Within TPSS, zinc-blende tantalum(III) nitride is found to have a mean atomic volume of 13 Å^3/atom. Experimentally, TaN (P6/mmm) has a volume of 11.31 Å³/atom (diffraction). RuRhNi3Al5 (space group No. 99) was studied in r²SCAN, where its mean atomic volume equals 12 Å^3/atom. cubic ZrO2 (space group Fm-3m) was studied in PBEsol, where its mean atomic volume equals 11 Å^3/atom. Measurements on ZrO2 (Fm-3m) find a volume of 11.34 Å³/atom (diffraction). SrCuO2 (space group Cmcm) (-1.2% uniaxial strain along [001]) was studied in CHGNet 0.3.0 (machine-learned potential), where its mean atomic volume equals 15 Å^3/atom. TiTa7 (space group P4/mmm) (+1% uniaxial strain along [001]) was studied in r²SCAN, where its mean atomic volume equals 18 Å^3/atom. TaGeW2Si2 (space group No. 38) was studied in HSE06, where its mean atomic volume equals 15 Å^3/atom. Within PBEsol, Ir3CuZn4 (space group No. 69) (remark: doubtful: it relaxed to a cell whose proportions differ from the given one's by over 8%) is found to have a mean atomic volume of 13 Å^3/atom. Nb3CoNi2Si3 (space group No. 156) (+0.5% (0001) biaxial strain) was studied in PET-OMat-S (machine-learned potential), where its mean atomic volume equals 15 Å^3/atom. Ta2MnFeIr2Al2 (space group No. 115) was studied in HSE12, where its mean atomic volume equals 14 Å^3/atom. BaNiGe2 (space group No. 166) was studied in MACE-MPA-0 (machine-learned potential), where its mean atomic volume equals 22 Å^3/atom. Within PBEsol, Mo2IrNiSi2 (space group No. 216) (under 8 GPa pressure) is found to have a mean atomic volume of 15 Å^3/atom. Ga6AlSb6As (space group No. 160) (under 2 GPa pressure) was studied in PBEsol, where its mean atomic volume equals 27 Å^3/atom. Within PBEsol, Sr2PtIn3Ga4 (space group No. 115) is found to have a mean atomic volume of 23 Å^3/atom. Zr4Ti4ZnAg3 (space group No. 107) was studied in r²SCAN, where its mean atomic volume equals 19 Å^3/atom. Within LDA, BaHgP (space group No. 194) is found to have a mean atomic volume of 26 Å^3/atom. Within HSE06, Be2Zn2STe3 (space group No. 25) (under 2 GPa pressure) is found to have a mean atomic volume of 22 Å^3/atom. NaAuC2 (space group No. 123) was studied in SCAN+rVV10, where its mean atomic volume equals 17 Å^3/atom. Within MACE-MPA-0 (machine-learned potential), VMo2Si3C6 (space group No. 156) is found to have a mean atomic volume of 11 Å^3/atom. BaAg2GeSSe3 (space group No. 8) was studied in r²SCAN-L, where its mean atomic volume equals 26 Å^3/atom. HfPo (space group No. 225) was studied in PBEsol, where its mean atomic volume equals 26 Å^3/atom. Measurements on HfPo (P63/mmc) find a volume of 23.95 Å³/atom (diffraction). Within HSE06+D3(BJ), C8H9NSe (space group No. 2) (under 0.5 GPa pressure) is found to have a mean atomic volume of 10 Å^3/atom. SO2 (space group P21) was studied in r²SCAN+D3(BJ), where its mean atomic volume equals 17 Å^3/atom. Experiment gives SO2 (Aea2) a volume of 18.45 Å³/atom (143 K, diffraction). Within PET-OMAD-S (machine-learned potential), NiAs-type MgTe (space group P63/mmc) (+1% uniaxial strain along [11-20]) is found to have a mean atomic volume of 26 Å^3/atom. Experiment gives unstrained MgTe (P63mc) a volume of 33.00 Å³/atom (diffraction). C7H3ClN2O2 (space group No. 2) (uniaxial strain ∥ [010]: +1.6%) was studied in rVV10, where its mean atomic volume equals 12 Å^3/atom. Experimentally, unstrained C7H3ClN2O2 (P-1) has a volume of 12.91 Å³/atom (294 K, diffraction).